wurtzite ZnTe (P63mc) / CAM-B3LYP / computed band gap 4.8 eV; vs experimental value: ZnTe (P63mc): band gap 2.3 eV (nanostructure, micro-photoluminescence of single nanowires at room temperature)
trigonal As2 Ga3 In1 P2 (P3m1), neutral gallium on the indium site, supercell size: 32 atoms, reference: pure elements / PET-OMat-S (machine-learned potential) / defect formation energy -0.4 eV
(010)-oriented monoclinic H1 K1 O1 surface (P2<sub>1</sub>/c), 7.9 Å thick / GW (G₀W₀@r2SCAN) (remark: doubtful) / computed smallest direct gap 5.791 eV
rhombohedral Al1 Bi1 S2 (R-3m) / rev-vdW-DF2 / density of states within about 0.2 eV of the Fermi level 0.114 states/eV per atom
(010)-oriented orthorhombic Ir5 Ta1 surface (Cmmm), 11.6 Å thick / WC / density of states within about 0.2 eV of the Fermi level 0.911 states/eV per atom
tetragonal Ca1 Mg5 Sc4 (P4/mmm), neutral vacancy on the scandium sublattice (next to 8 Mg and 6 Sc), supercell size: 40 atoms, reference: pure elements / HSE06 (remark: doubtful: it includes the strain energy of another functional's geometry) / defect formation energy 1.6 eV
(001)-oriented monoclinic Fe1 Ni6 Pt2 surface (C2/m), 14.4 Å thick / HSE06 / work function 4.7 eV
orthorhombic Ir5 Mo2 Pt1 (Amm2), neutral vacancy on the molybdenum sublattice (site 1 of 2), supercell size: 32 atoms, reference: pure elements / PET-OMAD-S (machine-learned potential) / defect formation energy 2.2 eV
(11-20)-oriented rhombohedral Bi1 P1 Sc2 surface (R-3m), 7.6 Å thick / r2SCAN / density of states within about 0.2 eV of the Fermi level 0.247 states/eV per atom
rhombohedral Cl12 Ni1 Sc7 (R-3), zirconium-for-scandium substitution (next to 6 Cl), site fraction 1/14 / MACE-MPA-0 (machine-learned potential) / substitution energy 1.5 eV
orthorhombic Cd5 S3 Se2 (Immm) / HSE06 / computed band gap 0.6 eV
(110)-oriented orthorhombic C1 Ge1 Ti3 surface (Cmcm), 9.1 Å thick / LDA / computed band gap 0.0 eV